DFT results

We ran GGA-PBEsol on W5Co in Cmmm, No. 65 and found that its ΔHf is 0.15 eV atom⁻¹.
We ran rMS-RPBEl on NbCo4Ge3 in I4/mmm, No. 139 and found that its density of states N(E) averaged over approximately EF ± 0.2 eV is 0.560 states/eV per atom, its near-EF spin polarization is 21.03 % and its highest spin moment of any atom is 0.737 Bohr magnetons.
We ran r2SCAN meta-GGA on Lu2S2Te in Immm, No. 71 and found that its ΔHf is -2.09 eV atom⁻¹.
We ran MACE-MPA-0 (machine-learned potential) on NbIr2Al5 in I4/mmm and found that its elastic constant C44 is 91.05 GPa, its Hill-averaged Poisson ratio is 0.248, its longitudinal sound velocity vl (polycrystalline) is 5.688 km s⁻¹, its polycrystalline shear wave velocity is 3.294 km s⁻¹ and its θD from the mean sound velocity is 441.1 K.
We ran r2SCAN+SOC on ordered In0.8Ga0.2P in I-4, No. 82 and found that its calculated minimum direct band gap is 1.209 eV. Experimentally, In0.8Ga0.2P (alloy, F-43m) has a band gap of 1.54 eV (single crystal, 300 K, direct, absorption).
When K2NiF4-type Sr2SnO4 in I4/mmm, No. 139 is calculated with r2SCAN meta-GGA, the ΔHf is -2.67 eV atom⁻¹.
When ordered Hf0.5Ti0.5SiO4 in I-4m2, No. 119 is calculated with GGA-PBEsol, the average volume per atom is 10.2 Å3/atom.
We ran r2SCAN meta-GGA on TiScBr6 in R-3 and found that its ΔHf is -1.74 eV atom⁻¹.
When Zr3MoSe6 in R-3, No. 148 is calculated with PET-OMat-S (machine-learned potential), the ΔHf is -1.13 eV atom⁻¹.
We ran HSE06 hybrid DFT on Fe3Se4 in Fd-3m (remark: not the ground state) and found that its average volume per atom is 21.6 Å3/atom. Experimentally, Fe3Se4 (C2/m) has a volume of 17.70 Å³/atom (diffraction).
We ran HSE06 hybrid DFT on Li3MoO3H3 in R3, No. 146 and found that its ΔHf is -1.23 eV atom⁻¹.
When ordered Mg0.25Cd0.25Hg0.5Se in P3m1, No. 156 (P3m1 ordered phase, 30% dissimilar pairs) is calculated with WC (remark: doubtful: it includes the strain energy of another functional's geometry), the relative energy taking the P3m1 atomic ordering with 20% unlike-species pairs as zero is 1.172 meV per atom.
When In6AlAs5Sb2 in R3m, No. 160 (at the lattice parameters of In6AlP5Sb2) is calculated with HSE06 hybrid DFT, the calculated minimum direct band gap is 0.209 eV.
When Mg2TeS5 in C2/c is calculated with r2SCAN meta-GGA, the average volume per atom is 21.9 Å3/atom.
We ran HSE06 hybrid DFT on ilmenite-type ZnGeO3 in R-3 and found that its average volume per atom is 9.9 Å3/atom.
We ran HSE06+D3 on SiHF3 in P63, No. 173 (at 8 GPa) and found that its cell parameter a is 5.289 Å, its ρ is 2.754 g/cm³, its avg. NN distance rNN is 1.517 Å and its mean distance between the Si site and its first-shell neighbors is 1.430 Å.